When the marcasite-type ruthenium diantimonide(100) surface in Pnnm (9.0 Å film) is calculated with PBE, the E_vac − EF is 4.6 eV.
When Ga substituting for Si (site 3 of 5) in SnSi5 in P3m1 (1 in 20) is calculated with PBE, the calculated energy separation between the highest filled and lowest empty states is 0.000 eV.
We ran PBE on a neutral Ta vacancy defect (v_Ta) in tetragonal barium aluminum tantalate (Ba2AlTaO6) in P4/mmm (40-atom cell) and found that its average outward displacement of the defect's nearest neighbors is 0.231 angstrom and its largest host-atom relaxation distance is 0.487 angstrom.
We ran PBE on F substituting for O in a sheet of SnO (12.5% F) and found that its E_vac − EF is 2.8 eV.
We ran PBE on a substitutional P dopant (P_C) in a sheet of carbon (C) (3.12% P) and found that its calculated energy separation between the highest filled and lowest empty states is 0.198 eV.
We ran PBEsol+D3 on the trigonal GaInSb2(11-20) surface in P3m1 (9.1 Å film) and found that its ionization energy is 4.7 eV.
We ran PBEsol on a neutral Mg self-interstitial (Mg_i) in trigonal Bi2Mg2Sr in P-3m1 (30-atom cell) (remark: doubtful: the moment doesn't fit the electron count, so bands are partly filled on this k-mesh) and found that its total spin magnetic moment of the cell is 1.077 μB and its max. atomic spin moment ms is 0.053 μB.
When tetragonal Hg2MnS3 in I-4m2 is calculated with PBEsol, the max. atomic spin moment ms is 3.789 μB.
We ran PBEsol on Ga at the Si position (Ga_Si) (next to 4 Ge) in rhombohedral SnGe7Si2 in R3m (16.7% Ga) and found that its DOS within ~0.4 eV of EF is 0.100 states/eV per atom.
We ran PBEsol on tetragonal AlIn4As5 in I-4m2 and found that its bulk modulus is 58 GPa.
We ran PBE+U on the 2H-zinc(II) selenide(10-10) surface (13.8 Å film) and found that its E_vac − E_CBM is 3.8 eV. When ZnSe (F-43m) is measured, the electron affinity is 4.09 eV (300 K).
When orthorhombic Ti2CaPbO6 in Pmm2 is calculated with PBEsol, the calculated widest band gap in the vicinity of the Fermi level is 2.365 eV and the calculated energy separation between the highest filled and lowest empty states is 2.365 eV.
We ran PBE on the monoclinic GaInPAs(010) surface in Cm (6.2 Å film) and found that its E_vac − E_CBM is 4.6 eV.
When the (110) surface of ZrTiSi4 in F222 (6.4 Å film) is calculated with LDA, the E_vac − EF is 4.2 eV.
We ran PBEsol+D3(BJ) on the (110) surface of tetragonal GeS2 in I-42d (9.8 Å film) and found that its ionization energy is 6.3 eV.
We ran PBEsol on the body-centered cubic gold(111) surface (8.4 Å film) and found that its E_vac − EF is 5.1 eV. Experiment gives Au (Fm-3m) a work function of 5.31 eV ((111) face).
We ran r2SCAN on tetragonal ZrHf4N5 in I4/m and found that its unit cell dimension a is 7.157 angstrom and its lattice parameter c is 4.529 angstrom.
We ran HSE06@PBE on zinc-blende ZnS and found that its calculated Eg is 3.4 eV. In the lab, it shows a band gap of 3.7 eV (zinc blende).
When the trigonal Na3Cl2I(11-20) surface in P-3m1 (8.5 Å film) is calculated with PBE, the calculated smallest direct gap is 3.370 eV.
We ran PBE+D3 on a neutral Sb vacancy (5-fold site) in SrCu2Sb2 in P4/nmm (30-atom cell, from the pure elements) (remark: doubtful: it includes the strain energy of another functional's geometry) and found that its energy of formation is 2.6 eV.
We ran PBEsol on the fcc lanthanum trihydride(110) surface (9.7 Å film) and found that its ionization energy is 2.3 eV.
We ran LDA on the orthorhombic WTa2(100) surface in Fmmm (9.7 Å film) (remark: doubtful: it includes the strain energy of another functional's geometry) and found that its surface energy σ is 3.7 J/m^2.
We ran PBEsol on the (0001) surface of Co3Ru in P63/mmc (8.0 Å film) and found that its mean nearest-neighbour distance is 2.438 angstrom, its geometric slab thickness excluding atomic radii is 5.992 angstrom and its min. internuclear distance is 2.430 angstrom.
When neutral antisite N on the C sublattice (N_C) (site 1 of 2) in orthorhombic Nb4C3N in Fmm2 (24-atom cell, from the pure elements) is calculated with SevenNet-0 (machine-learned potential), the energy of formation is -1.5 eV.
When MnP-type nickel monosilicide in Pnma is calculated with PBEsol, the volume is 12 Å3/atom. In experiments on it, the volume is 12.09 Å³/atom (diffraction).
When rhombohedral NbInO3 in R3m is calculated with PBEsol, the formation energy is -2.1 eV/atom.
When an ultrathin sheet of monoclinic BeSnS2 in Cm (1 layer) is calculated with HSE06@PBE (remark: doubtful), the E_vac − E_CBM is 4.0 eV.
We ran PBEsol on the tetragonal Al2Sc3N5(110) surface in I4/mmm (8.7 Å film) and found that its mean nearest-neighbour distance is 2.068 angstrom, its geometric slab thickness excluding atomic radii is 6.584 angstrom and its min. internuclear distance is 1.980 angstrom.
When the chalcopyrite silver aluminium selenide(110) surface in I-42d (10.4 Å film) is calculated with HSE06@PBE, the calculated smallest direct gap is 2.700 eV. In the lab, bulk AgAlSe2 (I-42d) shows a band gap of 2.55 eV.
We ran PBEsol on the rutile-type molybdenum dioxide(001) surface (6.7 Å film) and found that its E_vac − EF is 3.8 eV. When MoO2 (P21/c) is measured, the work function is 5.9 eV (photoemission spectroscopy).
We ran PBEsol on the orthorhombic TiHfSi4(010) surface in Amm2 (3.6 Å film) and found that its DOS within ~0.2 eV of EF is 0.969 states/eV per atom.
We ran HSE06@PBE on the orthorhombic Al3Ga2P2As3(100) surface in Imm2 (4.0 Å film) and found that its calculated Eg is 2.6 eV.